DFT results

We ran GGA-PBEsol on delta-tantalum nitride (remark: doubtful) and found that its relative energy vs. the wurtzite polymorph is -150.1 meV atom⁻¹.
We ran GGA-PBEsol on the lanthanum platinum gallium arsenide La2Pt2GaAs (Imm2) and found that its DOS within ~0.2 eV of E_F is 0.485 states/eV per atom.
When the sodium vanadium sulfide NaVS2 (C2/m) (ε_biax = +3% in the (001) plane) is calculated with r2SCAN meta-GGA (remark: doubtful: the cells may be in different spin or electronic states, so their differences needn't come from the stated change), the DOS within ~0.4 eV of E_F is 0.488 states/eV per atom and the maximum site-projected spin moment is 1.785 μB.
We ran GLLB-SC on elpasolite CLYC (+2% [110] uniaxial strain, lateral dimensions fixed) (remark: doubtful) and found that its hole effective mass (harmonic mean over directions) is 1.936 m₀.
When ordered Ba0.5Sr0.5MnO3 (Fm-3m) is calculated with GGA-PBEsol (remark: not the ground state), the volume is 11.3 Å3/atom.
When ordered WSe1.75S0.25 (Cm) ((001) biaxial strain, ε_∥ = -3%, ε_⊥ = 0) is calculated with GGA-PBE, the computed VBM–CBM gap is 0.67 eV.
We ran GGA-PBEsol on ScB4N5 (R3m) (with the lattice vectors of AlB4N5) and found that its mean nearest-neighbor separation is 1.548 Å and its mean Sc-site bond distance (CN = 4) is 1.919 Å.
When SnGe3 (P-4m2) (+1% biaxial strain in the (100) plane) is calculated with GFN1-xTB (tight binding) (remark: without LO-TO splitting), the highest optical phonon frequency at Γ is 227 1/cm.
We ran PET-MAD-S 1.6 (machine-learned potential) on Ta2CSi (Pmmn) (P = 12 GPa) and found that its volume is 13.1 Å3/atom.
When wurtzite aluminum nitride is calculated with PBE+D2, the softest optical mode frequency at q = 0 (negative if unstable) is 226.4 1/cm.
We ran HSE06@PBE on ordered Ga0.5Al1.5O3 (R-3) and found that its computed smallest direct gap is 6.479 eV. In the lab, Ga0.5Al1.5O3 (alloy, R-3c) shows a band gap of 7.88 eV (film, XPS energy-loss onset).
We ran MACE-MPA-0 (machine-learned potential) on CdSiCSe (P3m1) and found that its E_f is 0.46 eV atom⁻¹.